Computed values

TaNbO₅ [Pm], (001)-plane biaxial strain: -2% by GGA-PBEsol → distance from oxygen to the furthest atom in its first coordination sphere 2.169 angstrom, out-of-plane strain normal to (001) 1.254 %
face-centered cubic Pt by PET-OMat-S (machine-learned potential) → Hill-averaged shear modulus G_H 46.08 GPa, Young's modulus E in the Hill approximation 130.3 GPa, c11 277.2 GPa, c12 237.2 GPa, c44 79.71 GPa, polycrystalline Poisson's ratio ν (Hill average) 0.413 [observed: shear modulus = 61 GPa (fcc, commercial purity), Young's modulus = 169 GPa (polycrystal, 293 K, annealed at 700 °C, dynamic), C11 = 346.7 GPa (single crystal, 300 K), C12 = 250.7 GPa (cubic, single crystal), C44 = 76.5 GPa (single crystal, 300 K), Poisson's ratio = 0.38 (polycrystal, 295 K)]
Mo3SnS8 [Pmm2], +2.4% biaxial strain in the (010) plane, other dimensions held by PBE+D3(BJ) → E(ε) − E(0) 13.74 meV atom⁻¹, average in-plane normal stress (+ tensile, − compressive) 4.916 GPa
ordered W₀.₅Mo₀.₅SeTe [P3m1], strained +4.5% in shear between [11-20] and [0001] by GLLB-SC (remark: doubtful: the differences between the cells may be largely numerical noise or rounding) → electron effective mass 0.48 m_e
CaMgZn₄As₄ [P2/m], (001)-plane biaxial strain: -3.6% by PET-OMAD-S (machine-learned potential) → average volume per atom 18.7 Å³/atom
MoReSe₄ [Cm], uniaxially strained by -2.4% along [100] by rev-vdW-DF2 → D(E) averaged from about 0.2 eV below to about 0.2 eV above E_F 0.444 states/eV per atom, E(ε) − E(0) 1.887 meV atom⁻¹, uniaxial stress (+ tensile, − compressive) -1.170 GPa
trigonal Se, pressure: 1 GPa by PET-OMat-S+D3(BJ) (machine-learned potential) → average volume per atom 24.3 Å³/atom [observed: Se (P3121) at ambient pressure: volume = 26.10 Å³/atom (diffraction)]
15R-SiC, (0001)-plane biaxial strain: +1.5% by GFN1-xTB (tight binding) → calculated band gap 2.29 eV [observed: unstrained SiC (15R, R3m): band gap = 3.02 eV]
HfCrGa₄ [Pmmm] by PET-OMat-S (machine-learned potential) → compression modulus 79 GPa
KBaZrNbO₆ [F-43m], +1.6% equibiaxial strain in (001), other strain components zero by GGA-PBEsol → softest optical mode frequency at q = 0 (negative if unstable) -73.07 cm-1, average high-frequency dielectric constant 5.398, direction-averaged n(0) 2.323, birefringence (n_e − n_o) 0.000
Al₂ZrO₅ [Cmcm], strained +1.12% in shear between [100] and [001] by PBE0@PBE → calculated band gap 7.50 eV
PtSe₂, two-dimensional (2D) nanosheet, biaxial strain ε_∥ = -1% by r²SCAN → calculated E_g (direct) 1.771 eV
ordered Sn₀.₅Ge₀.₅InO₃ [R3] by PBE+D3 → average volume per atom 13.3 Å³/atom
KCrAs2S7 [C2] by SevenNet-0 (machine-learned potential) → softest optical mode frequency at q = 0 (negative if unstable) 38.29 cm-1
CaMg₂As₂ [P-3m1] by GGA-PBE → Θ_D (elastic) 375.4 K
GeSi5C5Sn [P3m1], -0.5% biaxial strain in the (0001) plane by PET-OMat-S (machine-learned potential) → E(ε) − E(0) 0.590 meV atom⁻¹, average in-plane normal stress (+ tensile, − compressive) -1.423 GPa
YbSi [Cmcm], +0.8% uniaxial strain along [100] by MACE-MPA-0 (machine-learned potential) → softest optical mode frequency at q = 0 (negative if unstable) 66.76 cm-1
Zn4GeSiO8 [I-4], -0.75% uniaxial strain along [001] by GGA-PBEsol → E(ε) − E(0) 0.203 meV atom⁻¹, uniaxial stress (+ tensile, − compressive) -0.533 GPa
NiAg [R-3m], at 1.5 GPa by GGA-PBE → average volume per atom 14.3 Å³/atom
In₄YSc₃N₈ [P3m1], (11-20)-plane biaxial strain: -3% by SevenNet-0 (machine-learned potential) → E(ε) − E(0) 11.78 meV atom⁻¹, average in-plane normal stress (+ tensile, − compressive) -3.696 GPa
ordered Hf₀.₅Ti₀.₅SSe, two-dimensional (2D) nanosheet, biaxial strain ε_∥ = -0.8% by r²SCAN → E(ε) − E(0) 1.484 meV atom⁻¹, avg. in-plane σ_2D (tension > 0) -0.803 N/m
NbMoSSe3 [P3m1] by r2SCAN+rVV10 → lattice constant a 3.353 angstrom, c lattice constant 25.61 angstrom, density ρ 6.096 g/cm3, mean nearest-neighbor separation 2.524 angstrom
FeNiB [Fmmm], uniaxially strained by +1.5% along [001] by GGA-PBEsol → lattice constant a 4.112 angstrom, b-axis lattice constant 6.932 angstrom, c lattice constant 7.245 angstrom, density ρ 8.063 g/cm3, mean nearest-neighbor separation 2.107 angstrom, shortest center-to-vertex distance in the Fe coordination polyhedron 2.161 angstrom
Rb₂FBr [P4/mbm], uniaxially strained by +0.5% along [100] by r²SCAN → average volume per atom 30.6 Å³/atom
TiAl [Cmmm], fixed MoAl cell by revTPSS → D(E) averaged from about 0.2 eV below to about 0.2 eV above E_F 1.043 states/eV per atom
ordered Cd₀.₅Hg₀.₅Se [P3m1] by B3LYP → calculated E_g (direct) 0.791 eV
MgIn2Te4 [I-4] by AM05 → average volume per atom 35.2 Å³/atom
Ba₂ZrSnO₆ [P4/mmm] by SevenNet-l3i5+D3(BJ) (machine-learned potential) → Hill-averaged shear modulus G_H 93.07 GPa, Young's modulus E in the Hill approximation 231.6 GPa, polycrystalline Poisson's ratio ν (Hill average) 0.244, longitudinal sound speed in the polycrystalline material 6.494 km s⁻¹, polycrystalline shear wave velocity 3.778 km s⁻¹, Θ_D (elastic) 508.4 K
ordered GaTe₀.₂₅Se₀.₅S₀.₂₅ [P3m1] by HSE06@PBE → calculated band gap 1.00 eV
PdAgAuIn [P3m1] by GGA-PBE → heat of formation -0.11 eV/atom
Ba₂CeMoS₆ [P4/mmm] by GGA-PBEsol → lattice constant a 5.019 angstrom, c lattice constant 9.970 angstrom, density ρ 4.648 g/cm3, mean nearest-neighbor separation 2.646 angstrom
low-temperature 4H-SrMnO₃ by SevenNet-0 (machine-learned potential) (remark: not the ground state) → average volume per atom 12.3 Å³/atom [observed: SrMnO3 (P63/mmc): volume = 11.64 Å³/atom (diffraction)]